Simulation summary

r²SCAN gives TlS3Cl in R3m a calculated smallest direct gap of 1.983 eV.
HSE predicts that AgTaCl$_6$ in R-3 (at p = 1 GPa) has a calculated smallest direct gap of 3.220 eV.
HSE predicts that anosovite-type tantalum(V) nitride (ε$_{biax}$ = +2.25% in the (010) plane) has a calculated smallest direct gap of 2.373 eV.
DFT-LDA gives In2GaP3 in P3m1 a calculated smallest direct gap of 0.534 eV.
HSE predicts that ilmenite-type MgGeO3 in R-3 (+1% uniaxial strain along [0001]) has a calculated smallest direct gap of 6.019 eV. When unstrained MgGeO3 (Pbca) is measured, the optical gap is 5.68 eV (polycrystal, 295 K, diffuse reflectance).
GGA-PBEsol predicts that Pb$_5$S$_4$Se in I4/mmm has a calculated smallest direct gap of 0.156 eV.
HSE gives Mg$_4$Se$_3$Te in Cm (uniaxial strain ε = -0.5% along [010]) a calculated smallest direct gap of 2.892 eV.
DD-RSH-CAM gives RbLiZnS$_2$ in C2/c a calculated smallest direct gap of 4.774 eV.
HLE17 gives GaAlN2 in Pmc21 a calculated smallest direct gap of 3.566 eV.
TASK gives La2PtO2 in I4/mmm a calculated smallest direct gap of 1.714 eV.
GGA-PBEsol predicts that BeZnGe$_2$N$_4$ in I-4 has a calculated smallest direct gap of 2.400 eV.
PBEsol0+SOC gives Cu$_2$GaAlS$_3$Se in P1 a calculated smallest direct gap of 3.107 eV.
DFT-LDA gives SrCaO4 in C2 (+3% biaxial strain in the (001) plane) a calculated smallest direct gap of 3.382 eV.
HISS gives LaCoPoO$_6$ in P312 (+4.5% biaxial strain parallel to (0001), zero out-of-plane strain) a calculated smallest direct gap of 3.455 eV.
r2SCAN+rVV10 gives InSbS3 in Cmc21 a calculated smallest direct gap of 1.414 eV.
HSE gives HfHgSe$_2$ in P3m1 a calculated smallest direct gap of 1.064 eV.